## tetragonal In$_{2}$AlN$_{3}$(100) slab (I$\bar{4}$m2), 8.4 Å slab
HSE12 results
computed direct band gap: 1.892 eV

## trigonal La$_{2}$Y$_{3}$LuO$_{9}$ (P3m1), neutral O monovacancy (site 5 of 9), 45-atom supercell, elemental reference states
GGA-PBEsol results
formation enthalpy: 6.56 eV

## monoclinic ordered PtSe$_{1.5}$Te$_{0.5}$ (P2/m), neutral Se monovacancy (site 3 of 3), 24-atom host supercell
HSE12 results
average DOS within approximately ±0.4 eV of the Fermi level: 0.216 states/eV per atom

## monoclinic Hf$_{2}$Ti$_{3}$Si$_{4}$ (P2$_{1}$/c)
HSE12s results
average DOS within approximately ±0.4 eV of the Fermi level: 0.458 states/eV per atom

## SrCa2Zn2Si2 (R-3m), (11-20) surface, 4.2 Å film
HSE12s results
work function Φ: 2.83 eV

## rhombohedral Sc$_{4}$RhAu$_{2}$Ag(10$\bar{1}$0) slab (R$\bar{3}$m), 6.8 Å slab
r²SCAN results
specific surface energy: 1.39 J m⁻²

## tetragonal ordered W$_{0.5}$Mo$_{0.5}$Ge$_{0.5}$Si$_{1.5}$ (P4mm), with +0.75% equibiaxial strain applied parallel to (001)
WC results
average DOS within approximately ±0.4 eV of the Fermi level: 0.153 states/eV per atom

## orthorhombic LaPSe (Pnma), neutral Se monovacancy, 24-atom supercell, elemental reference states
GGA-PBEsol results
formation enthalpy: 2.93 eV

## hexagonal Mg$_{3}$Ir$_{2}$RhGa$_{3}$(10$\bar{1}$0) slab (P$\bar{6}$2m), 18.8 Å slab
MS1 results
average DOS within approximately ±0.2 eV of the Fermi level: 0.387 states/eV per atom

## tetragonal ordered CdSe$_{0.6}$Te$_{0.4}$ (I$\bar{4}$m2)
HSE results
computed band-gap energy: 1.30 eV
experiment: CdSe0.6Te0.4 (hexagonal, P63mc): band gap 1.55 eV (film, optical absorption)

## SiC2N4 (Pn-3m)
r²SCAN results
50th-percentile optical transition energy: 6.736 eV

## β-ZnMoO$_{4}$(110) slab, 7.2 Å slab
HSE results
computed band-gap energy: 4.10 eV
experiment: bulk ZnMoO4 (wolframite, P2/c): band gap 3.22 eV

## tetragonal BaMnP(100) slab (P4/nmm), 3.8 Å slab
r²SCAN results
remark: doubtful: it includes the strain energy of another functional's geometry
specific surface energy: 0.89 J m⁻²

## tetragonal Tl$_{2}$ZnF$_{4}$(001) slab (I4/mmm), 20.7 Å slab
HISS results
valence band maximum below the vacuum level: 7.17 eV

## orthorhombic Y$_{5}$Ni$_{2}$Sn (Fmmm), neutral Sn on the Ni site, 32-atom host supercell
LDA results
average DOS within approximately ±0.4 eV of the Fermi level: 1.041 states/eV per atom

## tetragonal ZrAg$_{4}$(110) slab (I4/m), 4.6 Å slab
GGA-PBEsol results
average DOS within approximately ±0.2 eV of the Fermi level: 0.705 states/eV per atom